- NaBeN (P4/nmm): r²SCAN volume 9.5 Å³/atom
- AgHgVO4 (Imma): r²SCAN calculated band gap 1.06 eV
- TiAl2Si (P4_2/mmc), (001) facet: r²SCAN surface energy 1.70 J/m2
- Ba2V2Te2O11 (P2_1/m), (001) facet: r²SCAN surface energy 0.48 J/m2
- MgInGaF6 (Pnma): derived from HSE06, and from the study of self-trapping (r2SCAN, with the carrier's self-interaction removed), with any spin-orbit correction calculated band gap, with any spin-orbit shift, less the depth of the self-trapped hole's level 1.34 eV
- Sr3Al2O5Te (P4/mmm): r²SCAN energy of formation -2.95 eV/atom
- CuIr2O6 (P321), (01-11) facet: r²SCAN surface energy 1.54 J/m2
- Li4Zn2GaVS8 (C2): r2SCAN+rVV10 volume 19.9 Å³/atom
- LiHfRh4Ga2 (P4/mmm), (111) surface: r²SCAN surface energy 2.03 J/m2
- ordered Ga0.75Al0.25N (Pmn2_1): HSE06 calculated least direct gap 3.54 eV, density 4.77 g/cm³, energy above competing phases 147 meV/atom; vs experiment: Ga0.75Al0.25N (alloy, P63mc): band gap 3.95 eV (film, 106 nm, 300 K, spectroscopic ellipsometry)
- VWO4 (Pbcn), neutral Vac_O center: r²SCAN change of the net moment by a vacancy 1.13 μB
- TaPd3Pt4 (I4/mmm): r²SCAN net moment 0.00 μB/atom
- TiMnCo2Sb2 (I-42d): the study of a magnetic slab (r2SCAN) calculated gap in the insulating spin channel at the face 0.44 eV
- Y6In3O2 (I4/mmm): r2SCAN+rVV10 shear modulus 34 GPa, Young's modulus 88 GPa
- Nb6BiTe (Pm-3), H_i center: r²SCAN change of the cell's net moment with one H atom added 0.00 μB
- Ni2Mo3O12 (C2/c): r2SCAN+U largest atomic moment 1.02 μB, magnetisation 0.00 T, lead of parallel spins over the best other order -2 meV per magnetic atom